Calculated properties

| formula | space group | case | theory | remark | result | experiment |
|---|---|---|---|---|---|---|
| orthorhombic TaWMoSi$_6$ | Fmm2, #42 | (1 0 0) face, 6.8 Å slab | DFT (r2SCAN) | - | mean distance to the nearest neighbour 2.547 Å; distance between the film's outermost nuclei 4.681 Å; shortest distance between two atoms 2.487 Å | - |
| tetragonal Al$_3$As$_2$Sb | I$\bar{4}$m2, #119 | Al$_\text{i}$[0] defect, 30 atoms per supercell, pure elements as reference | LAK | doubtful: it includes the strain energy of another functional's geometry | formation energy 3.71 eV | - |
| ScBiSb2Se3Te3 | Pm | - | DFT-PBE | - | volume 32.0 Å³/atom | - |
| monoclinic Pb$_2$Sn$_4$S$_3$Se$_3$ | Pm, #6 | Bi$_\text{Se}$ defect (site 1 of 3), on 1 of 6 sublattice sites | DFT-PBE | doubtful: it includes the strain energy of another functional's geometry | substitution energy 1.83 eV | - |
| monoclinic ScTaS$_6$ | Pm, #6 | 2D form, number of layers: 1 | r²SCAN+D3(BJ) | doubtful | work function 4.38 eV | - |
| monoclinic InGaAlN$_3$ | P2$_1$, #4 | - | DFT (LDA) | - | hole mass (harmonic mean over directions) 0.488 m_e | - |
| L12 NbZn3 | Pm-3m | Al substituting for Zn, 1 in 24 | DFT-PBEsol | - | lattice constant a 3.881 Å; mean distance from the doped site to its 12 nearest neighbours 2.754 Å; change in volume per atom 0.192 % | - |
| trigonal GaAlN$_2$ | P3m1, #156 | (11$\bar{2}$0) face, 4.8 Å slab | DFT-PBE | - | computed band gap 1.53 eV | - |
| CoPtCu5 | Cm | (010) surface, 6.5 Å film | DFT (LDA) | - | computed band gap 0.00 eV | - |
| hexagonal Ba$_3$S$_2$Se | P$\bar{6}$m2, #187 | La$_\text{Ba}$ defect (next to 3 S and 3 Se), with 16.7% lanthanum | DFT-PBEsol | doubtful | net spin moment of the cell 0.500 μB; largest spin moment on one atom 0.125 μB | - |
| WMoTeS$_3$ | - | 2D form | PET-OMat-S (machine-learned potential) | - | formation energy -0.59 eV/atom | - |
| Ga4PAs3 | Cm | (010) surface, 4.0 Å film | DFT (LDA) | - | electron affinity 3.82 eV | - |
| monoclinic Ir$_2$PtNiSi$_4$ | Pm, #6 | - | DFT-PBEsol | - | volume 13.9 Å³/atom | - |
| SnPt2S6 | C2/m | sheet, 1 layer | HSE06@PBE | - | electron affinity 4.41 eV | - |
| MgCdSe2 | I-42d | (110) surface, 12.7 Å film | DFT-PBE | - | electron affinity 4.11 eV | - |
| monoclinic In$_4$AsPSb$_2$ | Pm, #6 | - | MS2 | doubtful: it includes the strain energy of another functional's geometry | formation energy -0.13 eV/atom | - |
| γ-AlH$_3$ | - | (0 1 0) face, 7.4 Å slab | HSE06@PBE | - | computed band gap 4.07 eV | bulk AlH3 (R-3c): optical gap = 3.72 eV (powder, UV-vis diffuse reflectance absorption edge) |
| sinoite (Si$_2$N$_2$O) | - | Bi$_\text{Si}$ defect, with 25% bismuth | DFT (r2SCAN) | - | net spin moment of the cell 1 μB; largest spin moment on one atom 0.244 μB | - |
| monoclinic CoPdSi$_2$ | P2$_1$, #4 | - | DFT (LDA) | doubtful: it includes the strain energy of another functional's geometry | formation energy -0.53 eV/atom | - |
| Mn2Co21B6 | Fm-3m | neutral Mn-on-Co antisite (12-fold site), 29-atom cell, from the pure elements | DFT-PBE | - | formation energy -0.04 eV | - |
| hexagonal AgAl | P$\bar{6}$m2, #187 | (11$\bar{2}$0) face, 10.4 Å slab | DFT (r2SCAN) | doubtful | density of states within about 0.2 eV of the Fermi level 0.269 states/eV per atom | - |
| Ge4SSe3 | Pmc21 | sheet, 2 layers | DFT (LDA) | - | computed band gap 0.84 eV | GeS0.25Se0.75 (alloy, Pnma): band gap = 1.27 eV (nanostructure, diffuse reflectance) |
| trigonal Hf$_2$TiSi$_3$C$_6$ | P31m, #157 | - | DFT-PBE | doubtful | mean electron effective mass 0.36 m_e | - |
| InGaAl4Sb6 | P3m1 | neutral Al-on-Sb antisite (site 4 of 6), 36-atom cell | DFT (r2SCAN) | - | computed gap between filled and empty levels 0.000 eV | - |
| CoPt | - | slab model of the (001) surface, roughly 9 Å in thickness, corresponding to a {311} face of the cubic parent | DFT-PBEsol | - | net magnetic moment 1.16 μB/atom | - |
| orthorhombic CoTe$_2$ | - | (0 1 0) face, 15.7 Å slab | DFT-PBE | - | surface energy 0.32 J/m2 | - |
| orthorhombic MgGeN$_2$ | Pna2$_1$, #33 | (1 0 0) face, 10.9 Å slab | DFT (LDA) | - | electron affinity 3.69 eV | - |
| hexagonal Hf$_3$ZrNb$_4$N$_8$ | P$\bar{6}$m2, #187 | O$_\text{N}$ defect (next to 3 Hf and 3 Nb), on 1 of 16 sublattice sites | DFT-PBE | doubtful: it includes the strain energy of another functional's geometry | substitution energy -1.11 eV | - |
| trigonal HfTi$_2$SnO$_8$ | P3m1, #156 | - | MACE-MPA-0 (machine-learned potential) | - | volume 27.6 Å³/atom | - |
| InNbP2Br2 | Pm | sheet, 2 layers | DFT (LDA) | doubtful | electron affinity 5.84 eV | - |
| tetragonal AuInSn$_2$ | P4/mmm, #123 | (1 1 0) face, 7.3 Å slab | DFT-PBEsol | - | surface energy 0.48 J/m2 | - |
| trigonal Sn$_3$Se$_2$Te | P$\bar{3}$m1, #164 | - | DFT-PBEsol | - | lattice constant a 4.281 Å; lattice constant c 10.48 Å | - |